Computed values

PBEsol run on LiZnP (F-43m), -0.5% uniaxial strain along [001] (remark: doubtful) finished: mean transverse normal strain = 0.101 %
PW91 run on Hf3Mo2N5 (R-3m, #166) finished: electronic density of states near the Fermi level (within about 0.2 eV) = 0.438 states/eV per atom
r2SCAN run on rock-salt GeS (Fm-3m) finished: theoretical density = 4.446 g/cm3, average distance from each atom to its closest neighbor = 2.694 angstrom, lattice parameter along the a axis = 5.388 angstrom, average distance from the S site to its 6 nearest neighbors = 2.694 angstrom [observed: GeS (amorphous): density = 3.31 g/cm³ (freshly precipitated powder)]
PET-MAD-S 1.6 (machine-learned potential) run on ordered GeS0.5Se0.5 (R-3m, #166) (remark: without LO-TO splitting) finished: highest Γ-point phonon frequency = 186 cm^-1
PBE run on CsAuCuBr3 (Ama2) finished: CBM effective mass = 0.68 m0
PET-MAD-S 1.6 (machine-learned potential) run on ordered Hf0.5Zr0.5O2 (Pmmn, #59) finished: average volume per atom = 11.2 Å3/atom
PBEsol run on B20 MnSi (P213, #198) finished: average volume per atom = 11.2 Å3/atom [observed: volume = 11.82 Å³/atom (diffraction)]
HSE06@PBE run on Li2PbO3 (Cmc21, #36) finished: calculated minimum direct band gap = 2.531 eV
PW91 run on ZrO2 (Fm-3m, #225) finished: calculated energy gap = 3.49 eV [observed: band gap = 5.8 eV (cubic fluorite, indirect)]
PBE+U run on KV8O13 (P1, #1) finished: maximum local spin moment = 1.870 μ_B
r2SCAN run on Ta3C2Si (P63/mmc), -1% biaxial strain in the (0001) plane finished: electronic density of states near the Fermi level (within about 0.4 eV) = 0.426 states/eV per atom, E(ε) − E(0) = 2.181 meV per atom, average of the two in-plane principal stresses (tension taken as positive) = -3.233 GPa
r2SCAN run on TaSbO5 (I4mm) (remark: without LO-TO splitting) finished: highest Γ-point phonon frequency = 1021 cm^-1